With rVV10, we obtain for WMoSe$_2$Te$_2$ (space group P$\bar{6}$m2, no. 187) (uniaxially strained by +1.5% along [1$\bar{1}$00]) a lattice constant a of 3.504 Å, a lattice constant c of 13.70 Å, a density of 7.971 g/cm³, a mean distance to the nearest neighbour of 2.671 Å, a shortest distance from W to its first shell of neighbours of 2.599 Å and a longest distance from W to its first shell of neighbours of 2.613 Å.
Calculations on LuNiP (space group P63/mmc) with GGA-PBE yield a lattice constant a of 3.860 Å and a lattice constant c of 14.91 Å.
With GGA-PBEsol, we obtain for Hf$_2$TiVO$_8$ (space group Cm, no. 8) ((001)-plane biaxial strain: +2.4%) a lattice constant a of 13.07 Å, a lattice constant b of 3.946 Å, a lattice constant c of 6.592 Å, a density of 5.979 g/cm³, a mean distance to the nearest neighbour of 1.893 Å and a shortest distance from V to its first shell of neighbours of 1.665 Å.
With GGA-PBE, we obtain for W2MoSi6 (space group Fmmm) (+1.6% uniaxial strain along [010]) a lattice constant a of 4.548 Å, a lattice constant b of 7.995 Å, a lattice constant c of 13.65 Å, a density of 8.458 g/cm³, a mean distance to the nearest neighbour of 2.627 Å and a shortest distance from Si to its first shell of neighbours of 2.626 Å.
Calculations on MnFeCoNi$_5$ (space group Pmm2, no. 25) with GGA-PBEsol yield a lattice constant a of 3.478 Å, a lattice constant b of 3.530 Å, a lattice constant c of 6.970 Å, a density of 8.986 g/cm³ and a mean distance to the nearest neighbour of 2.449 Å.
Calculations on KNbSe$_2$ (space group P6$_3$/mmc, no. 194) ((0001)-plane biaxial strain: -1%) with GGA-PBE yield a lattice constant a of 3.589 Å, a lattice constant c of 16.43 Å, a density of 5.254 g/cm³, a mean distance to the nearest neighbour of 2.786 Å, a shortest distance from Se to its first shell of neighbours of 2.640 Å and a longest distance from Se to its first shell of neighbours of 2.640 Å. When unstrained KNbSe2 (P63/mmc) is measured, a = 3.48, c = 17.04 Å (diffraction).
Calculations on Mg2Cd4Se3Te3 (space group P3m1) (-2.4% uniaxial strain along [11-20]) with GGA-PBEsol yield a lattice constant a of 4.429 Å, a lattice constant c of 21.73 Å, a density of 5.122 g/cm³, a mean distance to the nearest neighbour of 2.652 Å, a shortest distance from Te to its first shell of neighbours of 2.738 Å and a longest distance from Te to its first shell of neighbours of 2.804 Å.
With GGA-PBEsol, we obtain for ReRu (space group P3m1, no. 156) a lattice constant a of 2.726 Å, a lattice constant c of 21.66 Å, a density of 17.11 g/cm³, a mean distance to the nearest neighbour of 2.662 Å, a shortest distance from Re to its first shell of neighbours of 2.642 Å and a longest distance from Re to its first shell of neighbours of 2.740 Å.
With rVV10, we obtain for GeBi$_2$S$_2$Te$_2$ (space group R3m, no. 160) a lattice constant a of 4.203 Å, a lattice constant c of 39.81 Å, a density of 6.624 g/cm³, a mean distance to the nearest neighbour of 2.893 Å, a shortest distance from Te to its first shell of neighbours of 3.129 Å and a longest distance from Te to its first shell of neighbours of 3.210 Å.
With GGA-PBEsol, we obtain for Na$_2$PdC$_2$ (space group P$\bar{3}$m1, no. 164) a lattice constant a of 4.459 Å, a lattice constant c of 5.211 Å, a density of 3.265 g/cm³, a mean distance to the nearest neighbour of 1.952 Å, a shortest distance from Pd to its first shell of neighbours of 1.971 Å and a longest distance from Pd to its first shell of neighbours of 1.971 Å. In experiments on Na2PdC2 (P-3m1), a = 4.464 Å (powder diffraction).
Calculations on HfTaAlC (space group P$\bar{3}$m1, no. 164) (uniaxially strained by -2.4% along [0001]) with GGA-PBE yield a lattice constant a of 3.205 Å, a lattice constant c of 13.81 Å, a density of 10.77 g/cm³, a mean distance to the nearest neighbour of 2.378 Å, a shortest distance from Al to its first shell of neighbours of 2.851 Å and a longest distance from Al to its first shell of neighbours of 3.205 Å.
Calculations on Dy$_2$V$_{12}$Co$_5$ (space group R$\bar{3}$m, no. 166) with GGA-PBE yield a lattice constant a of 8.796 Å and a lattice constant c of 12.41 Å.
With GGA-PBE, we obtain for tetragonal Co5Fe4NdSi4 (space group No. 140) a lattice constant a of 7.821 Å and a lattice constant c of 11.38 Å.
Calculations on C54 titanium disilicide (space group Fddd, no. 70) with GGA-PBEsol yield a lattice constant a of 4.762 Å, a lattice constant b of 8.182 Å, a lattice constant c of 8.496 Å, a density of 4.175 g/cm³, a mean distance to the nearest neighbour of 2.523 Å and a shortest distance from Si to its first shell of neighbours of 2.516 Å. Experiment gives it a = 4.8, b = 8.268, c = 8.552 Å (diffraction, on the paper's own axes) and a density of 4 g/cm³ (orthorhombic).
Calculations on HfVO$_4$ (space group R$\bar{3}$m, no. 166) with GGA-PBEsol yield a lattice constant a of 3.465 Å, a lattice constant c of 16.64 Å, a density of 8.447 g/cm³ and a mean distance to the nearest neighbour of 2.060 Å.
Calculations on spinel CdCr2S4 (space group Fd-3m) with GGA-PBE yield a lattice constant a of 10.31 Å, a density of 4.177 g/cm³, a mean distance to the nearest neighbour of 2.437 Å, a shortest distance from Cr to its first shell of neighbours of 2.424 Å and a longest distance from Cr to its first shell of neighbours of 2.424 Å. When it is measured, a = 10.19 Å (spinel) and the density is 4.23 g/cm³ (spinel).
Calculations on LiSbO$_2$ (space group Pmma, no. 51) ((001)-plane biaxial strain: +1%) with GGA-PBE yield a lattice constant a of 4.256 Å, a lattice constant b of 4.340 Å, a lattice constant c of 6.218 Å, a density of 4.646 g/cm³, a mean distance to the nearest neighbour of 2.035 Å and a shortest distance from Sb to its first shell of neighbours of 2.132 Å.
Calculations on Bi$_2$RuVO$_6$ (space group P4/mmm, no. 123) (at 12 gigapascals) with GGA-PBEsol yield a lattice constant a of 5.359 Å, a lattice constant c of 3.896 Å, a density of 9.884 g/cm³, a mean distance to the nearest neighbour of 2.047 Å, a shortest distance from Bi to its first shell of neighbours of 2.679 Å and a longest distance from Bi to its first shell of neighbours of 2.718 Å.
Calculations on MnCoS (space group F$\bar{4}$3m, no. 216) (at 1.5 gigapascals) with GGA-PBEsol yield a lattice constant a of 5.329 Å, a density of 6.406 g/cm³, a mean distance to the nearest neighbour of 2.307 Å, a shortest distance from Mn to its first shell of neighbours of 2.307 Å, a longest distance from Mn to its first shell of neighbours of 2.307 Å and a change in volume of -0.944 %.
Calculations on Nb$_4$AlC$_3$ MAX phase ((11$\bar{2}$0)-plane biaxial strain: -0.75%) with r²SCAN yield a lattice constant a of 3.128 Å, a lattice constant c of 24.07 Å, a density of 7.036 g/cm³, a mean distance to the nearest neighbour of 2.269 Å, a shortest distance from Nb to its first shell of neighbours of 2.153 Å and a longest distance from Nb to its first shell of neighbours of 2.252 Å. In experiments on unstrained Nb4AlC3 (413 MAX phase, P63/mmc), the density is 7 g/cm³. In experiments on unstrained Nb4AlC3 (P63/mmc), a = 3.13, c = 24.121 Å (powder, X-ray diffraction).
With r²SCAN, we obtain for ZrN (zirconium mononitride) (space group P6$_3$/mmc, no. 194) a lattice constant a of 3.187 Å, a lattice constant c of 5.488 Å, a density of 7.240 g/cm³ and a mean distance to the nearest neighbour of 2.295 Å. As measured, ZrN (cubic, Fm-3m) has a density of 7.3 g/cm³ (293 K).
With GGA-PBE, we obtain for TiPb2TaO6 (space group P4/mmm) (at 12 GPa) a lattice constant a of 3.956 Å, a lattice constant c of 7.912 Å, a density of 9.914 g/cm³, a mean distance to the nearest neighbour of 2.116 Å and a mean distance from the Ti site to its 6 nearest neighbours of 1.975 Å.
With r²SCAN, we obtain for Pt$_4$GeSi$_3$ (space group Cmc2$_1$, no. 36) ((001)-plane biaxial strain: -0.5%) a lattice constant a of 7.242 Å, a lattice constant b of 11.96 Å, a lattice constant c of 5.679 Å, a density of 12.66 g/cm³, a mean distance to the nearest neighbour of 2.428 Å and a shortest distance from Pt to its first shell of neighbours of 2.413 Å.
Calculations on HfZr2TiN4 (space group C2/m) with r²SCAN yield a lattice constant a of 10.55 Å, a lattice constant b of 3.174 Å, a lattice constant c of 5.502 Å, a density of 8.507 g/cm³, a mean distance to the nearest neighbour of 2.216 Å and a β of the conventional cell of 99.90 °.
With GGA-PBEsol, we obtain for Hf3Pt (space group P63/mmc) (at 5 GPa) a lattice constant a of 5.867 Å, a lattice constant c of 4.980 Å, a density of 16.35 g/cm³, a mean distance to the nearest neighbour of 2.866 Å, a shortest distance from Pt to its first shell of neighbours of 2.934 Å and a longest distance from Pt to its first shell of neighbours of 2.982 Å.
With PBE+D3(BJ), we obtain for In3GaTe2Se2 (space group P3m1) a lattice constant a of 4.120 Å, a lattice constant c of 16.82 Å, a density of 5.558 g/cm³, a mean distance to the nearest neighbour of 2.699 Å, a shortest distance from Ga to its first shell of neighbours of 2.624 Å and a longest distance from Ga to its first shell of neighbours of 2.692 Å.
Calculations on Ga$_2$PSb (space group P$\bar{4}$m2, no. 115) ((001)-plane biaxial strain: +1%) with GGA-PBEsol yield a lattice constant a of 4.117 Å, a lattice constant c of 5.741 Å, a density of 4.987 g/cm³, a mean distance to the nearest neighbour of 2.469 Å, a shortest distance from Sb to its first shell of neighbours of 2.600 Å and a longest distance from Sb to its first shell of neighbours of 2.600 Å.
Calculations on a 2D sheet of MoTe$_2$ (molybdenum(IV) telluride) with GGA-PBE yield a lattice constant a of 3.488 Å, a lattice constant b of 6.361 Å, a mean distance to the nearest neighbour of 2.756 Å, a height between the outermost atoms of 4.162 Å, a shortest distance from Te to its first shell of neighbours of 2.716 Å and a longest distance from Te to its first shell of neighbours of 2.846 Å.
With GGA-PBEsol, we obtain for ScNbNi$_2$ (space group Pm, no. 6) (uniaxially strained by -2.4% along [100]) a lattice constant a of 2.918 Å, a lattice constant b of 4.148 Å, a lattice constant c of 5.042 Å, a density of 7.252 g/cm³, a mean distance to the nearest neighbour of 2.596 Å and a shortest distance from Sc to its first shell of neighbours of 2.607 Å.
Calculations on Ti$_2$MoNbRu$_4$ (space group Pmmm, no. 47) with GGA-PBE yield a lattice constant a of 3.039 Å, a lattice constant b of 6.069 Å, a lattice constant c of 6.503 Å, a density of 9.537 g/cm³, a mean distance to the nearest neighbour of 2.659 Å and a shortest distance from Nb to its first shell of neighbours of 2.766 Å.
Calculations on Ho$_3$Sm$_5$Fe$_2$Au$_2$ (space group F$\bar{4}$3m, no. 216) with GGA-PBE yield a lattice constant a of 13.36 Å.
With r²SCAN, we obtain for HfTiNb$_2$C$_2$N$_2$ (space group P3m1, no. 156) (uniaxially strained by +2% along [11$\bar{2}$0]) a lattice constant a of 3.075 Å, a lattice constant c of 10.67 Å, a density of 8.711 g/cm³, a mean distance to the nearest neighbour of 2.189 Å, a shortest distance from Hf to its first shell of neighbours of 2.225 Å and a longest distance from Hf to its first shell of neighbours of 2.292 Å.